| Crystal | Symmetry | Functional | Remark | Result | measured |
|---|---|---|---|---|---|
| perovskite SrHfS3 | Pnma | r2SCAN | - | band-gap shift per unit pressure -13.5 meV/GPa; theoretical volumetric deformation potential of the energy gap 1.06 eV; theoretical direct band gap deformation potential ∂Eg,dir/∂ln V 1.06 eV; bulk modulus B 78.2 GPa | - |
| Nd4Na5Si4O16F | I-4 | r2SCAN | 4f levels left out | band-gap shift per unit pressure 62.7 meV/GPa; theoretical volumetric deformation potential of the energy gap -6.37 eV; theoretical direct band gap deformation potential ∂Eg,dir/∂ln V -6.35 eV; bulk modulus B 102 GPa | - |
| SrZnSnSe4 | Ama2 | r²SCAN+rVV10 | - | band-gap shift per unit pressure 4.0 meV/GPa; theoretical volumetric deformation potential of the energy gap -0.15 eV; theoretical direct band gap deformation potential ∂Eg,dir/∂ln V -1.43 eV; bulk modulus B 36.3 GPa | - |
| CdSe | P63mc | r²SCAN+rVV10 | - | band-gap shift per unit pressure 41.3 meV/GPa; theoretical volumetric deformation potential of the energy gap -2.23 eV; theoretical direct band gap deformation potential ∂Eg,dir/∂ln V -2.23 eV; bulk modulus B 54.0 GPa | CdSe (wurtzite, P63mc): pressure slope of the gap = 40 meV/GPa, bulk modulus = 53 GPa |
| RuGaSbO6 | P42nm | r2SCAN | - | band-gap shift per unit pressure -0.1 meV/GPa; theoretical volumetric deformation potential of the energy gap 0.01 eV; theoretical direct band gap deformation potential ∂Eg,dir/∂ln V -0.18 eV; relative change in magnetic moment per unit volumetric strain, (dM/M)/(dV/V) 0.18; bulk modulus B 227 GPa | - |
| Ba3P4 | Fdd2 | r²SCAN+rVV10 | - | band-gap shift per unit pressure -24.2 meV/GPa; theoretical volumetric deformation potential of the energy gap 0.96 eV; theoretical direct band gap deformation potential ∂Eg,dir/∂ln V 0.96 eV; bulk modulus B 39.5 GPa | - |
| C10H16Cl6 | C2/c | r²SCAN+rVV10 | - | band-gap shift per unit pressure -191 meV/GPa; theoretical volumetric deformation potential of the energy gap 2.50 eV; theoretical direct band gap deformation potential ∂Eg,dir/∂ln V 0.70 eV; bulk modulus B 13.1 GPa | - |
| InCsBr3 | P-1 | r²SCAN+rVV10 | - | band-gap shift per unit pressure 102 meV/GPa; theoretical volumetric deformation potential of the energy gap -0.91 eV; theoretical direct band gap deformation potential ∂Eg,dir/∂ln V -0.74 eV; bulk modulus B 8.9 GPa | - |